First-principles data

| crystal | space group | case | theory | remark | mean atomic volume [Å³/atom] | measured |
|---|---|---|---|---|---|---|
| body-centered cubic vanadium | - | under uniaxial strain of +0.75% in the [111] direction | r²SCAN | - | 13.3 | unstrained V (Im-3m): volume = 13.88 Å³/atom (diffraction) |
| cubic Rb₂LiRhF₆ | Fm-3m, No. 225 | - | HSE | - | 14.2 | - |
| hexagonal strontia (SrO) | P6₃/mmc, No. 194 | - | rigid-ion Morse (force field) | - | 17.2 | SrO (Fm-3m): volume = 14.99 Å³/atom (diffraction) |
| monoclinic SnMoS₄ | Cm, No. 8 | - | r²SCAN+rVV10 | - | 20.3 | - |
| cubic perovskite cesium lead tribromide | - | under uniaxial strain of -1.5% in the [001] direction | GGA-PBEsol | - | 39.9 | unstrained CsPbBr3 (Pm-3m): volume = 40.45 Å³/atom (diffraction) |
| Ta2Co9Ni | P4/mmm | - | HISS | doubtful: the cell isn't fully relaxed | 12.5 | - |
| rhombohedral In₇P₄As₃ | R3m, No. 160 | R3m-type order, 14% pairs of dissimilar atoms | SevenNet-l3i5 (machine-learned potential) | - | 27.8 | - |
| trigonal Cs₃BiAs₆Se₁₂ | P-3, No. 147 | - | HSE | - | 34.9 | - |
| cubic Y₂V₂O₇ | Fd-3m, No. 227 | ε_biax = +2.25% in the (111) plane | r²SCAN | - | 11.7 | - |
| orthorhombic SnGePb₆ | Pmm2, No. 25 | pressure: 1 GPa | r²SCAN | - | 37.5 | - |
| Mg2CuF8 | C2/m | - | SevenNet-0 (machine-learned potential) | - | 11.4 | - |
| rhombohedral BaPbSeTe | R3m, No. 160 | - | GGA-PBEsol | - | 34.6 | - |
| tetragonal Ba₂BiVN₄ | P4mm, No. 99 | - | GGA-PBEsol | - | 17.6 | - |
| orthorhombic Mg₂Cd₃AgCu₂ | C222, No. 21 | - | r²SCAN | - | 17.3 | - |
| monoclinic FeCo₂Pt₅Ni₂ | P2/m, No. 10 | - | r²SCAN | - | 13.4 | - |
| LiScPdGe | P4222 | - | PET-OMat-S (machine-learned potential) | - | 16.6 | - |